Simulation summary

| Crystal | Symmetry | Case | Functional | Remark | Result | experiment |
|---|---|---|---|---|---|---|
| Al5As4Sb | R3m | - | PBEsol | - | lattice constant a 4.085 Å; lattice constant c 50.10 Å; density 3.828 g/cm³; mean distance to the nearest neighbour 2.477 Å; shortest distance from As to its first shell of neighbours 2.458 Å; longest distance from As to its first shell of neighbours 2.486 Å | - |
| Zr2SnPtSe8 | - | sheet, -1.6% uniaxial strain along a shortest lattice vector | LDA | - | computed band gap 0.16 eV | - |
| zirconium titanium oxide ZrTiO4 | P-4m2 | same cell size and shape as GeTiO4 | PBEsol | doubtful | mean electron mass 1.09 electron masses | - |
| GeO8Zr3 | P-4m2 | - | MACE-MPA-0 (machine-learned potential) | - | energy of formation -2.93 eV per atom | - |
| Pb2SnTiO6 | P4mm | - | r2SCAN | - | computed smallest direct gap 2.747 eV | - |
| lithium fluoride LiF | - | 20 GPa | PBEsol | - | mean electron mass 1.05 electron masses | - |
| face-centered cubic Ru | - | - | PBE | - | volume 13.9 Å³ per atom | Ru (P63/mmc): volume = 13.55 Å³/atom (diffraction) |
| BrPTi2 | P-6m2 | -1% biaxial strain parallel to (0001) | PBE | - | volume 16.8 Å³ per atom | - |
| CNTiW | Cm | - | PET-MAD-S 1.6 (machine-learned potential) | - | volume 10.1 Å³ per atom | - |
| TaWNi6 intermetallic | P-6m2 | -2.4% biaxial strain parallel to (0001) | EAM (force field) | - | energy relative to the unstrained cell 21.67 meV/atom; mean in-plane stress, positive in tension -13.03 GPa | - |
| lithium arsenide Li3As | P6_3/mmc | same cell size and shape as Li3Sb | PET-OMAD-S (machine-learned potential) | - | shear modulus (Hill average) 14.17 GPa; Young's modulus (Hill average) 32.23 GPa; elastic constant C11 37.42 GPa; elastic constant C12 9.54 GPa; elastic constant C13 -0.52 GPa; elastic constant C33 41.66 GPa | - |
| rocksalt NV | - | - | PW91 | - | density of states within about 0.2 eV of the Fermi level 0.873 states/eV per atom; shear modulus (Hill average) 162.0 GPa; Young's modulus (Hill average) 415.6 GPa; elastic constant C11 616.0 GPa; elastic constant C12 170.2 GPa; elastic constant C44 130.6 GPa | shear modulus = 159 GPa (isotropic average), Young's modulus = 357 GPa (NaCl type); NV (Fm-3m): C12 = 135 GPa (film, line-focus acoustic microscopy); NV (cubic, Fm-3m): C11 = 537 GPa (epitaxial single-crystal film on MgO(001), 2.6 um thick, SAW velocity directional variation), C44 = 132 GPa (epitaxial single-crystal film on MgO(001), 2.6 um thick, SAW velocity directional variation) |
| cesium nickel fluoride Cs2NiF5 | C2/m | - | PBE+U | - | net moment 0.00 μB per atom | - |
| CuPt-ordered InGaSb2 | R3m | -0.8% biaxial strain in the (0001) plane | PBE+D3(BJ) | - | energy relative to the unstrained cell 1.232 meV/atom; mean in-plane stress, positive in tension -0.754 GPa | - |
| alpha-Ga4GeO8 | - | - | PBE | - | mean electron mass 0.25 electron masses | - |
| indium gallium scandium nitride InGa2ScN4 | P-42m | ε_[100] = +1%, uniaxial | PBE | - | computed band gap 1.76 eV | - |
| GeSi3Ti3Zr | Pm | -1.5% biaxial strain parallel to (001) | PET-OMat-S (machine-learned potential) | - | volume 15.8 Å³ per atom | - |
| HfVS4 | Pc | - | PET-OMat-S (machine-learned potential) | - | energy of formation -0.99 eV per atom | - |
| WMo3S4Se4 | Pm | - | PBE+D3(BJ) | - | volume 18.6 Å³ per atom | - |
| rocksalt HgTe | - | - | PBEsol | - | density of states within about 0.2 eV of the Fermi level 0.553 states/eV per atom; mean Fermi velocity 8.906 10⁵ m/s; shear modulus (Hill average) 20.07 GPa; Young's modulus (Hill average) 54.21 GPa; Poisson's ratio (Hill average) 0.350; longitudinal speed of sound in a polycrystal 2.941 km/s | HgTe (F-43m): shear modulus = 14.7 GPa, Young's modulus = 39.4 GPa (290 K, Hill average from single-crystal stiffnesses), Poisson's ratio = 0.344 (isotropic average of measured elastic constants), longitudinal speed of sound = 2.76 km/s (298 K) |
| Hf2Te3S3 | - | sheet, +1% biaxial strain in its plane | PET-MAD-S 1.6 (machine-learned potential) | - | energy relative to the unstrained cell 0.958 meV/atom; mean in-plane stress, positive in tension 0.528 N/m | - |
| barium zinc boride BaZn2B2 | I4/mmm | - | PBE | - | volume 17.4 Å³ per atom | - |
| tungsten chromium nitride WCr3N4 | P-6m2 | - | PBE | doubtful | volume 8.8 Å³ per atom | - |
| Mg3H4Se5 | P-3m1 | at 2 GPa | PBE+D3(BJ) | - | lattice constant a 4.004 Å; lattice constant c 14.60 Å; density 3.865 g/cm³; mean distance to the nearest neighbour 1.879 Å; shortest distance from Mg to its first shell of neighbours 2.636 Å; longest distance from Mg to its first shell of neighbours 2.779 Å | - |